Calculated properties

- ilmenite-type CaSnO3, substitutional scandium on the tin site, 25% Sc: DFT-LDA computed maximum gap around the Fermi energy 3.215 eV, computed electronic gap between occupied and empty levels 0.000 eV; vs experiment: undoped CaSnO3 (R-3): band gap = 4.4 eV (powder, optical absorption)
- La6CuSe5 (space group C2/m): DFT (PBEsol) Debye temperature from elastic constants 246.0 K